Volume: theory against experiment

### NaClO4 (F-43m)
| source | value | notes |
|---|---|---|
| PBE0 | 16.66 Å³/atom | calculated |
| PBE | 17.18 Å³/atom | calculated |
| experiment | 15.88 Å³/atom | diffraction |

### Yb4Rh7Ge6 (Im-3m)
| source | value | notes |
|---|---|---|
| r2SCAN | 16.97 Å³/atom | calculated |
| experiment | 16.53 Å³/atom | diffraction |

### C6H10CdCl4N2 (P21/c)
| source | value | notes |
|---|---|---|
| r2SCAN+rVV10 | 12.02 Å³/atom | calculated |
| experiment | 12.26 Å³/atom | 296 K, diffraction |

### PuSn3 (Pm-3m)
| source | value | notes |
|---|---|---|
| r2SCAN | 25.5 Å³/atom | calculated |
| experiment | 24.81 Å³/atom | diffraction |